Computed values

Calculations on Ti3In2Pb [Pmma] with DFT-r2SCAN yield a heat of formation of -0.16 eV atom⁻¹.

With DFT-r2SCAN, we obtain for ScMgPd2 [Fm-3m] a calculated electronic band gap of 0.00 eV.

Calculations on the (100) face of HfTe2 [Fd-3m] with r2SCAN+rVV10 yield a surface energy σ of 0.55 J m⁻².

Calculations on LiVO3 [C2/c] with DFT-r2SCAN yield a calculated electronic band gap of 3.39 eV. Measurements on it find a band gap of 3.1 eV (powder, 295 K, diffuse reflectance).

With r2SCAN+rVV10, we obtain for KNaAgSeCl [Cmc21] a crystallographic density D_x of 3.67 g cm⁻³, a decomposition energy (negative if stable) of 60 meV atom⁻¹ and a cohesive energy per atom of 3.14 eV atom⁻¹.

Calculations on the (130) surface of Al2Te3 [Cc] with r2SCAN+rVV10 yield a surface energy σ of 0.54 J m⁻².

Calculations on Pt9WMg2 [P4/mmm] with DFT-r2SCAN yield a crystallographic density D_x of 18.11 g cm⁻³, a decomposition energy (negative if stable) of -5 meV atom⁻¹, a cohesive energy per atom of 5.74 eV atom⁻¹ and a DOS(E_F) of 0.60 per eV per atom.

Calculations on the (10-1) face of WNa5SbSe8 [C2] with r2SCAN+rVV10 yield a surface energy σ of 0.32 J m⁻².

With G0W0 with spin-orbit coupling, we obtain for InBO3 [C2/c] a calculated electronic band gap of 5.13 eV. In the lab, InBO3 (calcite type, R-3c) shows a band gap of 5.3 eV (powder).

Calculations on the (001) face of NaBNH5 [Pbca] with r2SCAN+rVV10 yield a semilocal electron affinity χ = E_vac − E_C of 0.55 eV and an ionization potential (semilocal DFT) of 5.06 eV.

With DFT-r2SCAN, we obtain for PtMoSi [Pnma] a crystallographic density D_x of 12.24 g cm⁻³, a cohesive energy per atom of 5.83 eV atom⁻¹ and a DOS(E_F) of 0.413 per eV per atom.

With r2SCAN+U, we obtain for Ir4Cu4Ba7LiO24 [P1] a highest magnetic moment on any atom of 1.05 μ_B, a J_s of 0.00 T, an abs(P(E_F)) of 0.00 % and an energy by which FM order is favored over the best competing order of -18 meV per magnetic atom.

Calculations on a dilute O solute in YTh3C4 [R-3m] with DFT-r2SCAN yield a heat of solution of oxygen on the carbon sublattice of -7.45 eV, an E_sol(O_C) at the solubility limit of -0.88 eV and a misfit volume of substitutional oxygen on the carbon sublattice of -0.7 Å3.

With DFT-r2SCAN, we obtain for GaMoB [Cmcm] a heat of formation of -0.32 eV atom⁻¹.

Calculations on TaCuO3 [P-1] with DFT-r2SCAN yield a net magnetic moment μ of 0.00 Bohr magnetons per atom.

With DFT-r2SCAN, we obtain for SnGa2Ti3 [Immm] a net magnetic moment μ of 0.00 Bohr magnetons per atom.